When a (0001) slab of rhombohedral In₂Te₃ (R3̄c) (10.0 Å film) is calculated with BLYP, the theoretical VBM–CBM gap is 0.2 eV. As measured, bulk In2Te3 (F-43m) has a band gap of 1.2 eV.

We ran DFT (r2SCAN) on a (112̄0) slab of rhombohedral RuIr₃ (R3̄m) (8.1 Å film) and found that its density of states within about 0.2 eV of the Fermi energy is 1.190 states/eV per atom.

When cubic Rb₂ReI₆ (Fm3̄m) is calculated with r2SCAN+SOC (remark: not the ground state), the CBM effective mass is 1.37 mₑ.

When trigonal NiPt₇Sn₈ (P3̄m1) is calculated with DFT (PBEsol), the formation energy from the elements is -0.6 eV per atom.

We ran hybrid DFT (HSE06) on Fe on the Ru site (Fe(Ru)) in cubic RuH (Fm3̄m) (1 in 16) and found that its substitutional energy is -0.3 eV.

When a (1 1 0) slab of cubic Mg₂YAg (F4̄3m) (7.4 Å film) is calculated with HSEsol+SOC (remark: doubtful: it includes the strain energy of another functional's geometry), the E_surf is 1.0 J m⁻².

When trigonal Zn₆S₅Se (P31m) is calculated with hybrid DFT (HSE06), the theoretical smallest valence-to-conduction band gap at the same k-point is 3.140 eV.

We ran hybrid DFT (HSE06) on orthorhombic Ca₂MgTeS₂ (Immm) and found that its theoretical VBM–CBM gap is 2.6 eV.

We ran DFT (r2SCAN) on H on the O site (H(O)) (site 1 of 6) in monoclinic Bi₂S₃O₁₂ (C2/c) (1 in 24) and found that its total magnetic moment per cell is 1 μ_B and its maximum local spin moment is 0.263 μ_B.

When orthorhombic ordered Mg₀.₄Cd₀.₆S₀.₆Se₀.₄ (Imm2) is calculated with HSE03, the theoretical maximum gap around the Fermi energy is 2.153 eV and the theoretical energy separation between the highest filled and lowest empty states is 2.153 eV.

We ran hybrid DFT (HSE06) on a neutral Ta vacancy defect (Vac(Ta)) in orthorhombic Ta₂NbMoSe₈ (Imm2) (24-atom cell, from the pure elements) (remark: doubtful: it includes the strain energy of another functional's geometry) and found that its formation enthalpy is 4.5 eV.

When a (1 1 1) slab of delta-TiH₂ (15.2 Å film) is calculated with DFT (r2SCAN) (remark: doubtful: the average over energy may be far from the value at the Fermi level itself, and can even change the other way), the density of states within about 0.2 eV of the Fermi energy is 0.607 states/eV per atom.

We ran SCAN+rVV10 on a neutral As-on-In antisite (site 1 of 4) in In2Al2AsSb3 (Cm) (48-atom cell, from the pure elements) (remark: doubtful: it includes the strain energy of another functional's geometry) and found that its formation enthalpy is 1.4 eV.

We ran DFT (r2SCAN) on UOS (P4/nmm) and found that its maximum local spin moment is 1.981 μ_B. Measurements on it find an ordered moment of 1.9 μB (for U, 4.2 K, neutron diffraction at liquid-helium temperature).

When a (0 0 1) slab of antiferroelectric KCN (21.1 Å film) is calculated with PBEsol+D3(BJ), the E_vac − E_CBM is 1.8 eV.

When Te substituting for Se (site 1 of 4) in Pb7S3Se4 (Cm) (1 in 12) is calculated with vdW-DF-C09, the theoretical maximum gap around the Fermi energy is 0.435 eV and the theoretical energy separation between the highest filled and lowest empty states is 0.435 eV.

When a (112̄0) slab of rhombohedral Ta₃C₂ (R3̄m) (7.8 Å film) is calculated with hybrid DFT (HSE06), the work function Φ is 3.5 eV.

We ran DFT (r2SCAN) on Au on the Li site (Au(Li)) in cubic Li₃SrTa₄O₁₂ (Im3̄) (1 in 6) and found that its density of states within about 0.4 eV of the Fermi energy is 0.144 states/eV per atom.

When a neutral Pd-on-P antisite in BaPdP (P-6m2) (24-atom cell, from the pure elements) is calculated with DFT (PBEsol), the formation enthalpy is 1.9 eV.

We ran hybrid DFT (HSE06) on a neutral native Na interstitial (Naᵢ) in hexagonal NaY₃SiS₇ (P6₃) (24-atom cell, from the pure elements) and found that its formation enthalpy is 1.9 eV.

When a (1 1 0) slab of tetragonal ordered NbW₀.₅Mo₀.₅ (P4/mmm) (4.5 Å film) is calculated with DFT (r2SCAN), the mean nearest-neighbor separation is 2.646 Å, the z_max − z_min of the slab's atomic positions is 2.224 Å and the minimum nearest-neighbour distance is 2.641 Å.

When the (10-10) surface of Ca2Cu3Zn (P63/mmc) (13.8 Å film) is calculated with MACE-MPA-0 (machine-learned potential), the E_surf is 0.6 J m⁻².

We ran DFT (r2SCAN) on a neutral Si-on-C antisite (site 4 of 6) in Ge5Si3C6 (P1) (28-atom cell) and found that its mean outward displacement of first-shell atoms from the defect site is 0.256 Å and its maximum displacement of a host atom from its unrelaxed position is 0.416 Å.

We ran BEEF-vdW on a (1 1 0) slab of tetragonal TiTa₄Mo₅ (P4/mmm) (9.0 Å film) and found that its work function Φ is 4.8 eV.

When the (010) surface of BaMnF4 (Cmc21) (15.1 Å film) is calculated with hybrid DFT (HSE06) (remark: not the ground state), the ionization potential (IP) is 5.7 eV.

When a (1 1 0) slab of tetragonal FeCo₂Ni₂ (I4mm) (5.2 Å film) is calculated with hybrid DFT (HSE06) (remark: doubtful: it includes the strain energy of another functional's geometry), the E_surf is 1.7 J m⁻².

When a neutral O vacancy defect (Vac(O)) in 2H-AgNiO₂ (P6₃/mmc) (32-atom cell) is calculated with HISS, the total magnetic moment per cell is 8.024 μ_B.

We ran hybrid DFT (HSE06) on neutral Ga on the Sc site (Ga(Sc)) in hexagonal MgScGa (P6₃/mmc) (36-atom cell) and found that its density of states within about 0.4 eV of the Fermi energy is 0.298 states/eV per atom.

We ran hybrid DFT (HSE06) on neutral In on the As site (In(As)) in trigonal ordered InP₀.₅As₀.₅ (P3m1) (36-atom cell) and found that its density of states within about 0.4 eV of the Fermi energy is 0.231 states/eV per atom.

When Ag2SiTe3 (P21/c) is calculated with DFT (PBEsol) (remark: without LO-TO splitting), the ω_max(Γ) is 368 1/cm.

When a (112̄0) slab of trigonal Ta₂TiSiC₄ (P3m1) (6.5 Å film) is calculated with hybrid DFT (HSE06), the theoretical VBM–CBM gap is 0.0 eV.

When Hg on the Cu site (Hg(Cu)) (site 2 of 2) in monoclinic Cu₂I₃ (Cc) (1 in 12) is calculated with r2SCAN+SOC (remark: doubtful: it includes the strain energy of another functional's geometry), the substitutional energy is -0.3 eV.